MnPtCl6 (space group R-3) was studied in HSE06 hybrid DFT, where its E_form equals -0.86 eV atom⁻¹.
Within HSE06 hybrid DFT, tetragonal Cu1 Hf1 W1 (space group P4/nmm, #129) is found to have a computed electronic band gap of 0.00 eV.
Within HLE17, Sb2S3 (space group P21/c) is found to have a computed direct band gap of 2.042 eV. As measured, Sb2S3 (Pnma) has a smallest direct gap of 1.72 eV (single crystal, optical absorption).
orthorhombic F5 Hf1 In1 (space group Imm2, #44) was studied in SevenNet-0 (machine-learned potential) (remark: doubtful), where its lowest zone-center optical phonon frequency (negative if imaginary) equals -27.04 cm^-1.
orthorhombic ordered Ge0.25Si0.75 (space group Pmma, #51) (+2% uniaxial strain along [100]) was studied in CAM-B3LYP, where its computed electronic band gap equals 3.53 eV.
Within MS2, tetragonal At2 Cl2 Cs2 Pb1 (space group I4/mmm, #139) is found to have a hole effective mass mh* harmonically averaged over directions of 0.820 mₑ.
Within AM05, orthorhombic Ag3 Pd5 (space group Cmmm, #65) (+1.6% uniaxial strain along [010]) is found to have a mean density of states in a window of roughly ±0.2 eV centred on EF of 0.818 states/eV per atom, an E(ε) − E(0) of 1.028 meV/atom and an axial stress under uniaxial loading (tensile positive) of 1.536 GPa.
Within HSE06 hybrid DFT, tetragonal Ge1 Mg4 Mn4 Si3 (space group I4mm, #107) (remark: not the ground state) is found to have a magnetic moment per atom of 1.36 μ_B/atom.
tetragonal Ag1 Au2 In1 (space group P4/mmm, #123) was studied in GGA-PBEsol, where its average volume per atom equals 17.9 Å³ per atom.
monoclinic Al1 Sc2 Zn3 (space group Cm, #8) was studied in r2SCAN+SOC, where its mean density of states in a window of roughly ±0.2 eV centred on EF equals 0.645 states/eV per atom.
Within r2SCAN meta-GGA, rhombohedral F2 Fr1 K1 (space group R-3m, #166) (remark: doubtful) is found to have a hole effective mass mh* harmonically averaged over directions of 3.348 mₑ.
Within GFN1-xTB (tight binding), Ru (space group R-3m) is found to have an average volume per atom of 14.1 Å³ per atom. Experiment gives Ru (P63/mmc) a volume of 13.55 Å³/atom (diffraction).
Within GGA-PBEsol, orthorhombic Si4 Ta1 Ti1 V2 (space group Pmm2, #25) is found to have a room-temperature resistivity of 18.9 uOhm cm.
Within r2SCAN meta-GGA, Si4Ge3Sn (space group Cm) (-3% biaxial strain in the (001) plane) (remark: without LO-TO splitting) is found to have a highest-frequency Γ mode without LO–TO splitting of 513 cm^-1.
Within BEEF-vdW, trigonal Al8 Hf1 Sc3 (space group P3m1, #156) is found to have a mean density of states in a window of roughly ±0.4 eV centred on EF of 0.547 states/eV per atom.
rhombohedral Cd1 S1 Te3 Zn3 (space group R3m, #160) was studied in r2SCAN meta-GGA, where its static k value equals 10.6.
Within optPBE-vdW, orthorhombic As2 Ga5 P1 Sb2 (space group Imm2, #44) is found to have a computed electronic band gap of 0.00 eV.
tetragonal Ni2 Pd1 Zn1 (space group P4/mmm, #123) was studied in rMS-RPBEl (remark: doubtful), where its ⟨vF⟩ equals 3.670 10⁵ m/s.
orthorhombic Nb1 P1 (space group Cmcm, #63) was studied in HSEsol, where its computed electronic band gap equals 0.00 eV. As measured, Nb1 P1 (non-centrosymmetric tetragonal, I41md) has a band gap of 0 eV (metallic, no gap).
tetragonal Ni1 Sc2 Tl1 (space group P4/mmm, #123) was studied in HSE06 hybrid DFT, where its Debye temperature derived from elastic moduli equals 289.4 K.
Within GGA-PBEsol, CsK2Cu3As2 (space group R-3m) (at 4 GPa) is found to have a lowest zone-center optical phonon frequency (negative if imaginary) of 72.21 cm^-1.
rhombohedral Pb1 Se1 Sn4 Te4 (space group R3m, #160) was studied in HSE06 hybrid DFT, where its average volume per atom equals 32.0 Å³ per atom.
orthorhombic Ag1 Ca1 Cu1 (space group Imma, #74) was studied in GGA-PBEsol, where its bulk modulus K equals 69 GPa.
Within r2SCAN meta-GGA, trigonal F6 Pd1 Rb2 (space group P-3m1, #164) is found to have a static k value of 5.6.